Formula  Space group  Functional  Remark  Result  experiment
FeSi2  Cmce  r²SCAN  -  Fe spin magnetic moment m_s 0.00 μB  -
rock-salt YN  -  B3LYP  -  calculated E_g^dir 2.06 eV  smallest direct gap 1.45 eV (powder, optical absorption edge)
Cs2CrO4  Pnma, #62  revTPSS  -  length of lattice vector a 8.526 Å; cell length b 6.328 Å; unit-cell edge length c 11.312 Å  a = 8.363, b = 6.226, c = 11.135 Å (diffraction, on the paper's own axes)
Tl2BiP2S7  C2/c, #15  r²SCAN-L  -  formation energy -0.5 eV per atom  -
Tl3AsS4  Pnma  revPBE+D3  D3 may have made this false  length of lattice vector a 9.193 Å; cell length b 11.902 Å; unit-cell edge length c 9.594 Å  a = 8.894, b = 10.855, c = 9.079 Å (diffraction, on the paper's own axes)
Mn3O4  I4_1/amd, #141  PBE0  the highest polar mode's  zone-center TO phonon frequency 611 1/cm  -
CdSc2S4  Fd-3m, #227  GGA-PBE  -  formation energy -1.6 eV per atom  -
L12 TmPt3  -  revTPSS  -  formation energy -1.1 eV per atom  formation enthalpy -364.4 kJ/mol (powder, direct synthesis calorimetry)
VCl3  R-3  MACE-MPA-0 (a learned potential that was trained on PBE), at its own relaxed structure and not DFT's  -  formation energy -1.2 eV per atom  formation enthalpy -580.7 kJ/mol (298 K)
B20 MnSi  P213  MS2  -  formation energy -0.4 eV per atom  formation enthalpy -14.48 kcal/mol, or -0.314 eV/atom (298 K)
Cs2AgF4  Cmce  PBE0  -  calculated band gap 3.5 eV  Cs2AgF4 (phase not stated): optical gap 2.2 eV (optical absorption)
C15 ZrMo2  Fd-3m  r²SCANh  -  stiffness matrix element C33 277 GPa; stiffness matrix element C44 72.2 GPa; stiffness matrix element C66 72.2 GPa  -
In2BP3O12  P63/m  B3LYP  -  calculated band gap 6.1 eV  -
O3-LiCoO2  -  rev-vdW-DF2, Reuss's bound, as under hydrostatic pressure  -  compression modulus 149 GPa  bulk modulus 149 GPa (powder, high-pressure X-ray diffraction)
CsCl-type YCu  -  r²SCAN  -  formation energy -0.2 eV per atom  formation enthalpy -39 kJ/mol
chalcopyrite CuAlS2  -  r²SCAN-L  -  length of lattice vector a 5.301 Å; unit-cell edge length c 10.459 Å  a = 5.32, c = 10.43 Å (chalcopyrite, 298 K)
Li2PbGeS4  I-42m, #121  RPBE  -  formation energy -0.8 eV per atom  -
h-YMnO3  P6_3cm, #185  B3LYP  -  magnetic moment 0.3 μB/atom  YMnO3 (hexagonal, P63cm): saturation moment per atom 0.04 μB (in a saturating field, average per Mn over oxygen-deficient strained film on Al2O3 with coexisting ferromagnetic and antiferromagnetic regions, SQUID magnetometry)
fct FePt  -  revPBE+D3  -  atomic volume 13 A^3/atom  volume 13.80 Å³/atom (diffraction)
linnaeite (Co3S4)  -  r²SCAN+D3  in its own antiferromagnetic order  magnetic moment 0.0 μB/atom  -
Ca5(BO3)3F  Cm, #8  rev-vdW-DF2  -  atomic volume 13 A^3/atom  volume 12.59 Å³/atom (diffraction)
rutile ZnF2  -  HSE  the highest polar mode's  zone-center TO phonon frequency 367 1/cm  -
Sc5Ga3  P6_3/mcm, #193  SCAN  -  atomic volume 21 A^3/atom  -
tetragonal Na3PS4  -  r²SCAN-L  -  formation energy -1.0 eV per atom  -